Calculations on a neutral helium interstitial in MnTiF6 in Fm-3m (relative to the pure elements, supercell of 32 atoms) with GGA-PBEsol yield a formation energy of 0.06 eV. Calculations on Ti2TaGe2 in P4/mbm with r2SCAN+D3(BJ)-ATM yield a near-Fermi-level density of states (DOS, window half-width ≈ 0.2 eV) of 0.407 states/eV per atom. With r2SCAN+SOC, we obtain for substitutional boron on the carbon site in HfRu3C in Pm-3m (on 1 of 8 sublattice sites) a near-Fermi-level density of states (DOS, window half-width ≈ 0.4 eV) of 0.301 states/eV per atom. With r²SCAN, we obtain for La substituting for Sr in SrPdIn4 in P21/m (1 in 4) a substitution energy E_sub of -0.58 eV. Calculations on the (11-20) surface of CrRu3 in P-6m2 (5.3 Å film) with r²SCAN yield a mean nearest-neighbour distance of 2.409 angstrom, a film thickness t from the outermost nuclear positions of 3.799 angstrom and a min. internuclear distance of 2.329 angstrom. Calculations on the (001) surface of MgHf5Ir6 in Immm (19.6 Å film) with HSEsol yield a work function Φ of 4.61 eV. Calculations on a 2D sheet of TiS2 in P63mc (3 ML) with r2SCAN+D3(BJ) (remark: doubtful: the smearing may have much effect on the result) yield a computed band gap Eg of 0.19 eV. Experimentally, TiS2 (P-3m1) has a band gap of 1.0 eV (film, 1 layer, ARPES). With r²SCAN, we obtain for BeGaSiN3 in Cc a Debye temperature (elastic) of 921.6 K. Calculations on the (010) In3Se2S2 surface in C2/m (7.7 Å thin film) with GGA-PBEsol yield a computed band gap Eg of 1.77 eV. With HISS, we obtain for β-BiF3 a computed maximum gap around the Fermi energy of 6.605 eV and a computed E_gap (HOMO-LUMO) of 6.605 eV. Calculations on BiPO4 in Cmcm with HSE yield a cell volume per atom of 13.6 Å^3/atom. In experiments on BiPO4 (P21/m), the volume is 13.44 Å³/atom (diffraction). Calculations on the (11-20) PdSnSe2 surface in R-3m (5.9 Å thin film) with SCAN+rVV10 (remark: doubtful: it includes the strain energy of another functional's geometry) yield a γ_surf of 0.54 J/m2. Calculations on GaAl2AsSb2 in I-4m2 with PBEsol+D3(BJ) (remark: doubtful: it includes the strain energy of another functional's geometry) yield a ΔHf of -0.12 eV per atom. Calculations on a neutral gallium-on-scandium antisite in ScHfCuGa in F-43m (relative to the pure elements, supercell of 32 atoms) with HSE (remark: doubtful: it includes the strain energy of another functional's geometry) yield a formation energy of 0.94 eV. With SOGGA11, we obtain for a neutral strontium-on-tin antisite (8-fold site) in Sr5Au2Sn5 in C2/m (36-site supercell) (remark: doubtful: a label or description may not fit the structure that was computed) a near-Fermi-level density of states (DOS, window half-width ≈ 0.4 eV) of 0.474 states/eV per atom. Calculations on KNaCa2Br6 in R3 with r²SCAN yield an elastic constant C44 of 11.37 GPa, a largest normal-mode wavenumber at the simulation cell's Brillouin-zone center of 204.2 cm-1, a Poisson's ratio νH in the Hill approximation of 0.327, an isotropic aggregate VP of 3.337 km/s, a speed of sound (shear waves, polycrystal) of 1.691 km/s and a Debye temperature (elastic) of 175.5 K. With r²SCAN, we obtain for the (100) SrMg2Zn2 surface in I4/mmm (13.3 Å thin film) a mean nearest-neighbour distance of 2.793 angstrom, a film thickness t from the outermost nuclear positions of 10.88 angstrom and a min. internuclear distance of 2.490 angstrom. With GGA-PBEsol, we obtain for a neutral gallium-on-iridium antisite in La2Ir3Ga in R-3m (24-site supercell) a near-Fermi-level density of states (DOS, window half-width ≈ 0.4 eV) of 0.550 states/eV per atom. With Stillinger-Weber (force field), we obtain for Hg2Zn3CdS2Se4 in P1 a shear modulus (VRH average) of 28.09 GPa, an E_Hill of 73.82 GPa, a largest normal-mode wavenumber at the simulation cell's Brillouin-zone center of 424.6 cm-1, an energy of mixing ΔE_mix (reference states: HgZn2SSe2 and HgCd2SSe2, both in space group Cm) of 4.576 meV atom⁻¹, a Poisson's ratio νH in the Hill approximation of 0.314 and an isotropic aggregate VP of 4.084 km/s. With GGA-PBEsol, we obtain for WMo10 in C2/m a cell volume per atom of 15.4 Å^3/atom. Calculations on Rh5Zn4Si in P4/mmm with GGA-PBEsol yield a cell volume per atom of 13.0 Å^3/atom. Calculations on the (110) surface of TaMn4Al3 in P4/mmm (6.3 Å film) with HISS (remark: doubtful: it includes the strain energy of another functional's geometry) yield a γ_surf of 1.57 J/m2. Calculations on BaCoGe in P4/nmm with HSE yield a computed band gap Eg of 0.00 eV. With HISS, we obtain for Au6Ag2Ge in Cmmm a computed band gap Eg of 0.00 eV.